First-principles data

Compound  Symmetry  Case  Method  Remark  Result  experiment
B4Si  R-3m  -  LDA  -  formation energy 0.2 eV/atom  formation enthalpy -86.56 kJ/mol (298 K)
tetragonal CdHgI4  P-4m2, No. 115  (001) biaxial strain, ε = -0.75%  PBE+D3  -  energy relative to the unstrained cell 0.347 meV/atom; mean in-plane stress, positive in tension -0.170 GPa  -
Ti4CN3  C2/m  +2% biaxial strain in the (010) plane  PBE  -  lattice constant a 10.22 Å; lattice constant b 2.984 Å; lattice constant c 5.330 Å; density 5.093 g/cm³; mean distance to the nearest neighbour 2.137 Å; shortest distance from Ti to its first shell of neighbours 2.135 Å  -
cubic GaSc3N4  P-43m, No. 215  -  PBEsol  -  density 3.999 g/cm³; mean distance to the nearest neighbour 2.031 Å; lattice constant a 4.765 Å; mean distance from the Sc site to its 4 nearest neighbours 2.086 Å  -
VCoB2  I-4m2  -  LDA  -  density of states within about 0.2 eV of the Fermi level 0.495 states/eV per atom  -
rhombohedral Cd2SSe  R3m, No. 160  (0001) biaxial strain, ε = +1%  SevenNet-l3i5 (machine-learned potential)  -  energy relative to the unstrained cell 1.400 meV/atom; mean in-plane stress, positive in tension 0.797 GPa  -
C40 VSi2  P6422  -1.5% biaxial strain in the (10-10) plane  PBE  -  density of states within about 0.2 eV of the Fermi level 0.563 states/eV per atom; energy relative to the unstrained cell 8.419 meV/atom; mean in-plane stress, positive in tension -7.283 GPa  -
rhombohedral VTaCSi  R3m, No. 160  (0001) biaxial strain, ε = +1.2%  PBE  -  strain normal to the (0001) plane -1.347 %  -
monoclinic Ga3Al3Bi2N4  Cm, No. 8  -  PBE  -  density of states within about 0.4 eV of the Fermi level 0.099 states/eV per atom  -
hexagonal SiSn  P63/mmc, No. 194  -  LDA  -  volume 22 Å³/atom  -
WV2S6  -  freestanding sheet, cell parameters taken from WMo2S6  PBE  -  mean distance to the nearest neighbour 2.362 Å; height between the outermost atoms 3.099 Å; mean distance from the V site to its 6 nearest neighbours 2.359 Å  -
monoclinic ScAl3N4  Cm, No. 8  cell parameters taken from GaAl3N4  r²SCAN  doubtful  hole mass (harmonic mean over directions) 4.019 m_e  -
monoclinic Mg2SnGeN4  Pc, No. 7  -  PBEsol+D3  -  hole mass (harmonic mean over directions) 0.497 m_e  -
C54 TiSi2  Fddd, No. 70  uniaxial strain ε = -3% along [001]  PET-OMAD-S (machine-learned potential)  -  energy relative to the unstrained cell 15.28 meV/atom; uniaxial stress, positive in tension -12.32 GPa  -
monoclinic WMoS3Se  Cm, No. 8  -  PBE+D3(BJ)  -  volume 18 Å³/atom  -
trigonal Ru2PtAg  P3m1, No. 156  under 12 GPa pressure  r²SCAN  -  change in volume -4.489 %  -
hexagonal Co4AlGe  P-6m2, No. 187  -  PBE  -  density 7.978 g/cm³; mean distance to the nearest neighbour 2.367 Å; lattice constant a 4.038 Å; lattice constant c 4.943 Å; mean distance from the Al site to its 11 nearest neighbours 2.520 Å  -
trigonal HfSi4C5  P3m1, No. 156  -  PBEsol  -  density 5.140 g/cm³; mean distance to the nearest neighbour 1.916 Å; lattice constant a 3.153 Å; lattice constant c 13.17 Å; mean distance from the Hf site to its 4 nearest neighbours 2.100 Å  -
ZnO  -  freestanding sheet, +3% in-plane biaxial strain  HSE06@PBE  -  ionization energy 5.9 eV  -
orthorhombic RuFeCd2O6  Cmcm, No. 63  -  PBE+U  -  net magnetic moment 0.5 μB/atom  -
orthorhombic Mn3Ni3Sn2  Amm2, No. 38  (001) biaxial strain, ε = +1.2%  vdW-DF-C09  -  density of states within about 0.2 eV of the Fermi level 0.913 states/eV per atom; spin polarisation near the Fermi level -9.78 %; largest spin moment on one atom 2.223 μB  -
Ti7V  P-6m2  +1% biaxial strain in the (0001) plane  GFN1-xTB (tight binding)  -  energy relative to the unstrained cell 3.698 meV/atom; mean in-plane stress, positive in tension 2.602 GPa  -
MoW3S2Se6  -  freestanding sheet  HSE06@PBE  -  calculated band gap 2.1 eV  -
tetragonal YOCl  P4/nmm, No. 129  +4.5% biaxial strain in (110), no Poisson relaxation  HSE06@PBE  -  calculated band gap 6.4 eV  -
B-Ta2O5  -  -  BLYP  -  volume 13 Å³/atom  Ta2O5 (Pmmm): volume 12.73 Å³/atom (diffraction)
rhombohedral Co3NiSi4  R3, No. 146  +2% biaxial strain in (11-20), no Poisson relaxation  LDA  -  density of states within about 0.2 eV of the Fermi level 0.400 states/eV per atom; energy relative to the unstrained cell 13.80 meV/atom; mean in-plane stress, positive in tension 10.03 GPa  -
antifluorite K2Se  -  -  MACE-MPA-0 (machine-learned potential)  -  volume 39 Å³/atom  volume 37.69 Å³/atom (diffraction)
trigonal In3Al3PSb5  P3m1, No. 156  -  PBE  -  calculated band gap 0.0 eV  -
hexagonal TiWN2  P-6m2, No. 187  -  PBE  -  mean Fermi velocity 2.312 10⁵ m/s  -
ZrCu  Pm-3m  -  r²SCAN+rVV10  -  volume 17 Å³/atom  -
trigonal Ba2SbNbTe6  P-3m1, No. 164  under 3 GPa pressure  HSE06  -  calculated band gap 0.0 eV  -
rhombohedral In6WO12  R-3, No. 148  uniaxial strain ε = +1% along [1-100]  r²SCAN  -  volume 12 Å³/atom  unstrained In6WO12 (R-3): volume 12.19 Å³/atom (diffraction)